| formula | symmetry | case | theory | remark | result | measured |
|---|---|---|---|---|---|---|
| ordered PbGe0.5Sn0.5 | P3m1, no. 156 | pressure: 4 GPa | PBE | - | V/N 33.3 Å^3/atom | - |
| MgMn6Sn6 | P6/mmm, no. 191 | - | PBE | - | highest spin magnetic moment among all atomic sites 2.420 μ_B | ordered moment = 2.32 μB (powder, for Mn, 2 K, neutron diffraction) |
| Al3Ta3As8 | P-6 | - | PET-OMat-S (machine-learned potential) | - | modulus of rigidity (Hill average) 8.13 GPa; E_Hill 22.31 GPa; C11 57.57 GPa; C12 22.75 GPa; C13 17.47 GPa; C33 37.74 GPa | - |
| zirconium germanate (ZrGeO4) | P2/c, no. 13 | - | CHGNet 0.3.0 (machine-learned potential) | - | modulus of rigidity (Hill average) 52.12 GPa; E_Hill 140.9 GPa; νH 0.352; longitudinal wave velocity of the polycrystalline aggregate 6.780 km s⁻¹; polycrystalline transverse sound velocity 3.241 km s⁻¹; Debye temperature ΘD from the average sound velocity 465.0 K | - |
| HgPdO2 | Pmna, no. 53 | keeping the CdPdO2 lattice | HSE06@PBE | - | theoretical energy gap 1.25 eV | - |
| ordered Ge2.5Si0.5N4 | Pm, no. 6 | +2% axial strain along [001] at fixed cross-section | PBE | doubtful | direction-averaged hole mass mh (harmonic mean) 4.591 m0; strain-induced change in total energy 4.415 meV per atom | - |
| Y2Ti2O3S3 | P-4m2, no. 115 | - | CHGNet 0.3.0 (machine-learned potential) | - | V/N 17.9 Å^3/atom | - |
| ordered In0.8Al0.2N | R3m, no. 160 | - | PBEsol | - | E_form -0.24 eV per atom | - |
| Nb2W2As3P5 | Cm | -2% uniaxial strain along [010] | r²SCAN | - | longest W bond length in the first coordination shell 2.984 angstrom; mean strain normal to the load axis 0.405 % | - |
| 1T-tantalum disulfide | - | - | PBE+D3(BJ) | - | lattice parameter along the a axis 3.328 angstrom; unit cell dimension c 5.783 angstrom; theoretical density 7.338 g/cm3; nearest-neighbor distance averaged over all atoms 2.466 angstrom; d_min(Ta–first shell) 2.466 angstrom; longest Ta bond length in the first coordination shell 2.466 angstrom | a = 3.35, c = 5.9 Å (1T), density = 7.1 g/cm³ (1s, pycnometry) |
| ZnCdAl | P4mm, no. 99 | - | SevenNet-0 (machine-learned potential) | - | lowest Γ-point phonon frequency excluding acoustic modes (imaginary reported as negative) 39.84 cm^-1 | - |
| ScLuAl2O6 | P-3m1 | - | MACE-MPA-0 (machine-learned potential) | - | C44 141.8 GPa | - |
| δ-tungsten mononitride | - | - | PBE | - | mean density of states in a window of roughly ±0.2 eV centred on EF 0.524 states/eV per atom; Fermi velocity averaged over the Fermi surface 6.963 10⁵ m/s; relative energy vs. the P63mc polymorph 106.9 meV per atom | - |
| NiMn | R-3m | +1.5% biaxial strain in the (0001) plane | LDA | - | V/N 10.2 Å^3/atom | unstrained NiMn (P4/mmm): volume = 11.89 Å³/atom (diffraction) |
| Pb4HfZrSn2O12 | Amm2, no. 38 | (100)-plane biaxial strain: +1% | r²SCAN | doubtful: it includes the strain energy of another functional's geometry | strain-induced change in total energy 1.388 meV per atom | - |
| defect chalcopyrite cadmium indium telluride | I-4, no. 82 | - | CHGNet 0.3.0 (machine-learned potential) | - | V/N 39.1 Å^3/atom | volume = 34.10 Å³/atom (diffraction) |
| lithium zirconium nitride (Li2ZrN2) | P-3m1, no. 164 | under uniaxial strain of -1.5% in the [11-20] direction | PBEsol | - | V/N 9.9 Å^3/atom | - |
| BaIn2Al2 | Imm2 | - | PBEsol | - | V/N 25.8 Å^3/atom | - |
| perovskite rubidium manganese fluoride | Pm-3m, no. 221 | +2% biaxial strain parallel to (001), zero out-of-plane strain | PBEsol | doubtful | direction-averaged hole mass mh (harmonic mean) 2.984 m0 | - |
| ordered Cd0.5Hg0.5Br2 | - | 2D sheet | PBE+D3(BJ) | - | electron affinity 4.93 eV | - |
| CdI2 | - | sheet | r2SCAN+rVV10 | - | electron affinity 3.66 eV | - |
| clinosafflorite (cobalt diarsenide) | - | +4.5% [010]/[001] shear strain | PBE | doubtful: the gap is so narrow that the bands may be crossed or inverted | theoretical direct band gap 0.243 eV | unstrained CoAs2 (P21/c): band gap = 0.35 eV (thermal gap, approximate) |
| CuCrSO5 | C2/m | - | r²SCAN | - | highest spin magnetic moment among all atomic sites 2.950 μ_B | - |
| WMoSe3Te | - | 2D sheet, uniaxial strain εxx = +0.75%, x ∥ shortest lattice vector | PBEsol | doubtful | electron affinity 3.99 eV | - |
| HfAu2 | I4/mmm, no. 139 | pressure: 8 GPa | PBE | - | lowest Γ-point phonon frequency excluding acoustic modes (imaginary reported as negative) 115.5 cm^-1 | - |
| Na6LiAgS4 | C2/m | +1% biaxial strain in the (010) plane | PBEsol | - | longest Na bond length in the first coordination shell 3.491 angstrom; ε⊥ (normal to the (010) plane) -0.933 % | - |
| NbRu2Al | P4/mmm, no. 123 | - | SevenNet-l3i5 (machine-learned potential) | - | K0 253 GPa | - |
| ThPd2Si2 | I4/mmm, no. 139 | (001)-plane biaxial strain: +1.6% | PBEsol | - | lowest Γ-point phonon frequency excluding acoustic modes (imaginary reported as negative) 97.29 cm^-1 | - |
| Ca2Hg2CTe | P-6, no. 174 | - | PBE | - | lattice parameter along the a axis 7.759 angstrom; unit cell dimension c 8.485 angstrom; theoretical density 6.993 g/cm3; nearest-neighbor distance averaged over all atoms 2.822 angstrom | - |
| TiMnO4 | Cmmm, no. 65 | - | PBE | - | lowest Γ-point phonon frequency excluding acoustic modes (imaginary reported as negative) 84.22 cm^-1 | - |
| CsCl-type LiPb | - | - | r2SCAN+D3(BJ) | - | V/N 21.5 Å^3/atom | volume = 21.84 Å³/atom (diffraction) |
| ordered Ge0.5Si2.5N4 | Pm, no. 6 | +2.4% biaxial strain parallel to (010), zero out-of-plane strain | HSE06@PBE | - | theoretical direct band gap 5.065 eV | - |